Simulation summary

| crystal | symmetry | system | method | remark | result | observed |
|---|---|---|---|---|---|---|
| EuI2 | Pnma | (001) surface, 8.2 Å film | HISS | - | electron affinity 2.94 eV | - |
| Ga8Te3Se4S | Pm | neutral vacancy on the Te sublattice (V_{Te}) (site 3 of 3), 32-atom cell, from the pure elements | rVV10 | - | formation energy 2.21 eV | - |
| TiV2(10-10) surface | P63/mmc | 8.7 Å film | SOGGA | - | density of states within about 0.2 eV of the Fermi level 1.559 states/eV per atom | - |
| Ti2Ni3Cu | P-3m1 | neutral vacancy on the Cu sublattice (V_{Cu}), 36-atom cell | vdW-DF2 | - | density of states within about 0.4 eV of the Fermi level 0.906 states/eV per atom | - |
| ThNCl(101) surface | P4/nmm | 10.5 Å film | HSE12+SOC | - | theoretical band gap 3.96 eV | bulk ThNCl (P4/nmm): band gap 3.79 eV (UV-vis diffuse reflectance) |
| Ni3AgSn2Bi | Cm | - | HSE06 | doubtful: it includes the strain energy of another functional's geometry | formation energy -0.04 eV per atom | - |
| HfZr2S3Te3 | P1 | ultrathin sheet, 1 layer | rVV10 | - | electron affinity 5.07 eV | - |
| CdZn4Se4Te | Cm | neutral vacancy on the Se sublattice (V_{Se}) (site 1 of 4), 30-atom cell | r²SCAN | - | mean outward shift of the defect site's first shell of neighbours -0.046 Å; largest shift of a host atom 0.903 Å | - |
| Rb2TeBr4I2(101) surface | I4/m | 19.1 Å film | r²SCAN | - | surface energy 0.07 J/m² | - |
| Cu3VSSe3 | R3m | - | r²SCAN | - | bulk modulus 42 GPa | - |
| K2MgH4Cr2O10 | P-1 | Cl-for-O substitution (Cl_{O}) (site 2 of 5), 1 in 20 | RS-DDH | - | theoretical widest gap near the Fermi level 4.645 eV; theoretical gap between filled and empty levels 4.645 eV; net spin moment of the cell 1 μB; largest spin moment on one atom 0.790 μB | - |
| V5Mo | P-3m1 | Hf-for-vanadium substitution (Hf_{V}) (site 1 of 3), 1 in 30 | r²SCAN | - | density of states within about 0.4 eV of the Fermi level 1.333 states/eV per atom | - |
| Mg3Cd3SSe5 | Cm | - | DSH | - | theoretical widest gap near the Fermi level 3.248 eV; theoretical gap between filled and empty levels 3.248 eV | - |
| Cd3Zn2SSe4(11-20) surface | R3m | 8.3 Å film | HSE06 | - | ionization energy 6.35 eV | - |
| WMoS2Se2 | Pmc21 | ultrathin sheet, 1 layer | r²SCAN+D3(BJ) | - | formation energy -0.77 eV per atom | - |
| cubic CaSiO3 perovskite | Pm-3m | - | evGW@r²SCAN | - | theoretical widest gap near the Fermi level 7.289 eV; theoretical gap between filled and empty levels 7.289 eV | - |